r2SCAN+U predicts that Rb5Fe3O6 (space group I-42d, No. 122) has a mean net atomic charge of Rb from Bader analysis of 0.81 e, a mean net atomic charge of Fe from Bader analysis of 1.36 e and a mean net atomic charge of O from Bader analysis of -1.36 e.
r2SCAN+rVV10 gives Cs8Au3Cl4 (space group C2/m, No. 12) an occupation n_5p per Cs atom of 6.0, a Cs 5p-band center vs. EF (occupied states) of -10.58 eV, an occupation n_5d per Au atom of 10, an Au 5d-band center vs. EF (occupied states) of -4.38 eV, an occupation n_3p per Cl atom of 5.8 and a Cl 3p-band center vs. EF (occupied states) of -4.95 eV.
HSE06 predicts that Na2SrOsO5 (space group Immm, No. 71) has a theoretical electronic band gap of 1.24 eV.
r²SCAN gives LiCu3MnSe4 (space group P-43m) a plasma frequency of 2.02 eV, a r.m.s. Fermi speed of 2.73 ×10⁵ m/s, a bulk resistivity × electron mean free path of 36.3 ×10⁻¹⁶ Ω m² and a current spin polarisation P of 100 %.
HSE06 predicts that fresnoite-type K2V3O8 has a largest unsigned sphere-projected magnetic moment among vanadium sites of 0.68 Bohr magnetons. As measured, K2V3O8 (P4bm) has an ordered moment of 0.72 μB (single crystal, for V, 1.6 K, single-crystal neutron diffraction).
r²SCAN gives Ir2SnGe (space group Pmmn) an Ir–Ge nearest-neighbor distance of 2.48 angstrom and an Ir–Sn nearest-neighbor distance of 2.75 angstrom.
r²SCAN gives NbAl (space group P4/mmm, No. 123) a density of states at the Fermi energy of 0.51 per eV per atom.
r2SCAN+U predicts that BaCuFeAmO5 (space group P4mm, No. 99) has a size of the spin moment per copper atom with spin-orbit interaction included of 0.39 Bohr magnetons, a size of the spin moment per iron atom with spin-orbit interaction included of 3.69 Bohr magnetons and a size of the spin moment per americium atom with spin-orbit interaction included of 5.19 Bohr magnetons.